T′-La2PdO4 in I4/mmm was studied in PBEsol, where its lattice parameter a equals 4.042 Å, its c equals 12.45 Å, its density equals 7.321 g/cc and its mean nearest-neighbour distance equals 2.221 Å. Experiment gives it a = 4.055, c = 12.62 Å (diffraction) and a density of 7.177 g/cm³ (powder, X-ray). monoclinic HfO₂ was studied in PBEsol, where its lattice parameter a equals 5.078 Å, its b lattice parameter equals 5.157 Å, its c equals 5.246 Å, its density equals 10.32 g/cc, its mean nearest-neighbour distance equals 2.065 Å and its ∠(a, c) of the conventional cell equals 99.64 deg. Measurements on HfO2 (P21/c) find a = 5.116, b = 5.172, c = 5.295 Å (on the paper's own axes) and a density of 10.108 g/cm³ (monoclinic, baddeleyite type, 298 K, X-ray density). ordered Sn₀.₀₆₂₅Ge₀.₀₆₂₅Si₀.₈₇₅ in P-42m was studied in r2SCAN, where its lattice parameter a equals 5.521 Å, its c equals 11.04 Å, its density equals 2.885 g/cc, its mean nearest-neighbour distance equals 2.377 Å, its minimum first-shell distance around Si equals 2.358 Å and its longest center-to-vertex distance in the Si coordination polyhedron equals 2.531 Å. Within PBEsol, wurtzite AlAs in P63mc is found to have a lattice parameter a of 4.007 Å, a c of 6.587 Å, a density of 3.695 g/cc and a mean nearest-neighbour distance of 2.457 Å. Experimentally, AlAs (cubic, F-43m) has a density of 3.76 g/cm³ (300 K). Sn₂MgGeO₄ in Cm was studied in rev-vdW-DF2, where its lattice parameter a equals 4.824 Å, its b lattice parameter equals 4.491 Å, its c equals 11.44 Å, its density equals 5.416 g/cc, its mean nearest-neighbour distance equals 2.027 Å and its ∠(a, c) of the conventional cell equals 99.90 deg. Within PBE+D3(BJ), SiSe₂ in Ibam (uniaxial [001] strain of -1.2%) (remark: doubtful) is found to have a lattice parameter a of 5.801 Å and a b lattice parameter of 9.533 Å. In the lab, SiSe2 (Ibam) shows a = 5.76, b = 6.03, c = 9.76 Å (diffraction, on the paper's own axes). Within PBE, Pt₂MoSi₃ in Pmc2₁ (uniaxial [001] strain of -0.75%) is found to have a lattice parameter a of 3.525 Å, a b lattice parameter of 9.251 Å, a c of 5.483 Å, a density of 10.59 g/cc, a mean nearest-neighbour distance of 2.450 Å and a minimum first-shell distance around Si of 2.401 Å. Measurements on Pt2MoSi3 (Pmc21) find a = 3.484, b = 9.151, c = 5.482 Å (293 K, diffraction, on the paper's own axes). Within PBEsol, TaSi2CGe2 in P3m1 is found to have a lattice parameter a of 3.081 Å, a c of 11.23 Å, a density of 7.093 g/cc and a mean nearest-neighbour distance of 2.187 Å. Within PBEsol, TaSiC₂ in P3m1 (+3% (0001) biaxial strain) is found to have a lattice parameter a of 3.310 Å, a c of 15.93 Å, a density of 7.681 g/cc, a mean nearest-neighbour distance of 1.971 Å, a minimum first-shell distance around C of 1.872 Å and a longest center-to-vertex distance in the C coordination polyhedron of 2.120 Å. Within PBE, ZrNbN2 in P3m1 is found to have a lattice parameter a of 3.193 Å, a c of 15.52 Å, a density of 7.712 g/cc and a mean nearest-neighbour distance of 2.243 Å. BiAgZn₂O₄ in Pmc2₁ was studied in PBEsol, where its lattice parameter a equals 3.061 Å, its b lattice parameter equals 11.44 Å, its c equals 6.164 Å, its density equals 7.870 g/cc, its mean nearest-neighbour distance equals 2.051 Å and its minimum first-shell distance around O equals 2.014 Å. MnB12CAs in Ima2 was studied in PBE, where its lattice parameter a equals 5.841 Å, its b lattice parameter equals 8.274 Å and its c equals 10.34 Å. Na3LiZn2S4 in Imm2 (at 5 GPa) was studied in PBEsol, where its lattice parameter a equals 3.774 Å, its b lattice parameter equals 8.203 Å, its c equals 11.20 Å, its density equals 3.209 g/cc, its mean nearest-neighbour distance equals 2.397 Å and its minimum first-shell distance around Na equals 2.481 Å. Within PBE+D3(BJ), demicheleite-(Br) (BiSBr) in Pnma (+2.25% uniaxial strain along [010]) is found to have a lattice parameter a of 8.135 Å, a b lattice parameter of 4.145 Å, a c of 9.584 Å, a density of 6.596 g/cc, a mean nearest-neighbour distance of 2.765 Å and a minimum first-shell distance around Bi of 2.623 Å. Experiment gives BiSBr (Pnma) a = 8.02, b = 4.01, c = 9.7 Å (diffraction, on the paper's own axes). Experiment gives unstrained BiSBr (Pnma) a density of 6.83 g/cm³ (298 K, X-ray). ordered Sn₀.₅Si₀.₅O₂ in F-43m was studied in PBEsol, where its lattice parameter a equals 8.141 Å, its density equals 2.595 g/cc, its mean nearest-neighbour distance equals 1.670 Å, its minimum first-shell distance around O equals 1.624 Å and its longest center-to-vertex distance in the O coordination polyhedron equals 1.624 Å. Within PBE, PbSn3S4 in R-3m (at 1.5 GPa) is found to have a lattice parameter a of 4.125 Å, a c of 40.43 Å, a density of 5.781 g/cc, a mean nearest-neighbour distance of 2.908 Å, a minimum first-shell distance around Pb of 2.966 Å and a longest center-to-vertex distance in the Pb coordination polyhedron of 2.966 Å. Within r2SCAN, MgZnSiO4 in C2/m (-1% uniaxial strain along [010]) is found to have a lattice parameter a of 10.35 Å, a b lattice parameter of 5.884 Å, a c of 4.811 Å, a density of 4.123 g/cc, a mean nearest-neighbour distance of 1.768 Å and a minimum first-shell distance around O of 1.616 Å. Within r2SCAN, TeMoO6 in P4/mbm (at 5 GPa) is found to have a lattice parameter a of 5.144 Å, a c of 7.505 Å, a density of 5.344 g/cc, a mean nearest-neighbour distance of 1.882 Å, a minimum first-shell distance around Te of 1.876 Å and a longest center-to-vertex distance in the Te coordination polyhedron of 1.890 Å. Mo₃NbS₈ in Imm2 (+1% (001) biaxial strain) was studied in PBE+D3(BJ), where its lattice parameter a equals 3.221 Å, its b lattice parameter equals 24.06 Å, its c equals 5.512 Å, its density equals 4.954 g/cc, its mean nearest-neighbour distance equals 2.408 Å and its minimum first-shell distance around Nb equals 2.439 Å. Within LDA, ZrTiO4 in Cmmm (+1.5% uniaxial strain along [001]) is found to have a lattice parameter a of 6.547 Å, a b lattice parameter of 6.625 Å, a c of 3.132 Å, a density of 4.965 g/cc, a mean nearest-neighbour distance of 1.972 Å and a minimum first-shell distance around Zr of 2.065 Å. Measurements on unstrained ZrTiO4 (orthorhombic, Pbcn) find a density of 5.15 g/cm³ (theoretical density from unit cell). Na₂B₂MnO₆ in R-3 was studied in PBE+U, where its lattice parameter a equals 4.900 Å and its c equals 16.23 Å. Within PBE, Cu2ZnO4 in I41/amd (-1% biaxial strain in the (110) plane) is found to have a lattice parameter a of 5.496 Å, a c of 10.71 Å, a density of 5.269 g/cc, a mean nearest-neighbour distance of 1.880 Å, a minimum first-shell distance around Cu of 1.863 Å and a longest center-to-vertex distance in the Cu coordination polyhedron of 1.865 Å. Ni₂TiHfSi₄ in Pm (uniaxial [100] strain of -2%) was studied in PBE, where its lattice parameter a equals 5.800 Å, its b lattice parameter equals 2.944 Å, its c equals 6.712 Å, its density equals 6.608 g/cc, its mean nearest-neighbour distance equals 2.419 Å and its minimum first-shell distance around Hf equals 2.673 Å. Ga3AlAs4 in Cm (-1.5% biaxial strain in the (010) plane) was studied in LDA, where its lattice parameter a equals 14.55 Å, its b lattice parameter equals 4.016 Å, its c equals 6.767 Å, its density equals 5.081 g/cc, its mean nearest-neighbour distance equals 2.415 Å and its minimum first-shell distance around Ga equals 2.415 Å.